1. CaLaRh2Sn4 (space group P-1, no. 2): HSE average volume per atom 22.7 Å3/atom
2. ZrSi2C3 (space group Cm): HSE average volume per atom 12.0 Å3/atom
3. Mo3WSe6S2 (space group Cm, no. 8): rVV10 average volume per atom 20.7 Å3/atom
4. CoPd (space group R-3m, no. 166): GGA-PBEsol average volume per atom 12.7 Å3/atom
5. ordered NaBr0.75Cl0.25 (space group Pm-3m, no. 221): DFT-LDA average volume per atom 23.7 Å3/atom
6. CaRu2SO5 (space group Cm, no. 8): SevenNet-0 (machine-learned potential) average volume per atom 13.9 Å3/atom
7. Mg2Pd3Zn4 (space group C2/m, no. 12): PET-OMat-S (machine-learned potential) average volume per atom 15.3 Å3/atom
8. Sr5CaO6 (space group C2/m, no. 12): DFT-LDA average volume per atom 15.8 Å3/atom
9. rock-salt HgTe (space group Fm-3m, no. 225): MS2 average volume per atom 26.9 Å3/atom; vs expt.: HgTe (F-43m): volume = 33.70 Å³/atom (diffraction)
10. Cd4ZnSe3STe (space group C2, no. 5): r²SCAN average volume per atom 28.0 Å3/atom
11. AcOBr (space group P4/nmm, no. 129): MACE-MPA-0 (machine-learned potential) average volume per atom 23.3 Å3/atom; vs expt.: volume = 22.62 Å³/atom (diffraction)
12. CsRbMnI6 (space group F-43m): HSE average volume per atom 42.4 Å3/atom
13. A15 Nb3Bi: GGA-PBEsol average volume per atom 18.7 Å3/atom
14. scheelite-type UGeO4: r²SCAN average volume per atom 12.1 Å3/atom; vs expt.: volume = 12.09 Å³/atom (diffraction)
15. Mg2RhSi (space group P63/mmc): r²SCAN average volume per atom 16.7 Å3/atom
16. Ba8Rh2AsP (space group P-1): GGA-PBEsol average volume per atom 45.8 Å3/atom
17. Sb2SSe2 (space group R3m, no. 160): PET-OMat-S+D3(BJ) (machine-learned potential) average volume per atom 25.7 Å3/atom
18. AgCu4Zn5 (space group P4/mmm, no. 123): PET-OMAD-S (machine-learned potential) average volume per atom 12.9 Å3/atom
19. CuGaOS (space group P21/c): r²SCAN average volume per atom 16.8 Å3/atom
20. CsFe2P2 (space group I4/mmm, no. 139): r²SCAN average volume per atom 20.4 Å3/atom
21. CaPdPtAu4 (space group I-4m2, no. 119): r²SCAN+SOC average volume per atom 18.4 Å3/atom
22. La4Sc4Ge4CN (space group Cmmm, no. 65): PET-OMAD-S (machine-learned potential) average volume per atom 22.0 Å3/atom
23. Nb4MoNi (space group P4/mmm, no. 123): HSEsol average volume per atom 15.8 Å3/atom
24. ordered Mg0.5Cd0.5S (space group R3m, no. 160): r²SCAN+D3(BJ)-ATM average volume per atom 23.7 Å3/atom
25. VPt2Pd6 (space group Fmmm, no. 69): PET-OMat-S (machine-learned potential) average volume per atom 15.0 Å3/atom
26. Al4NP2Sb (space group Pmm2): GGA-PBEsol average volume per atom 18.7 Å3/atom
27. VNi5 (space group C2/m, no. 12): GGA-PBEsol average volume per atom 10.6 Å3/atom
28. HfSe2 (space group R-3m): r²SCAN+D3(BJ) (remark: doubtful) average volume per atom 25.7 Å3/atom
29. Ca3Ag2Zn7 (space group R-3m, no. 166): GGA-PBEsol average volume per atom 18.5 Å3/atom
30. GeTe (space group P3m1): r²SCAN+rVV10 average volume per atom 30.9 Å3/atom; vs expt.: GeTe (Fm-3m): volume = 26.81 Å³/atom (diffraction)
31. Co2Pt2Rh3 (space group Cm, no. 8): GGA-PBEsol average volume per atom 13.3 Å3/atom
32. K2TeBr4I2 (space group C2/m): GGA-PBEsol average volume per atom 36.1 Å3/atom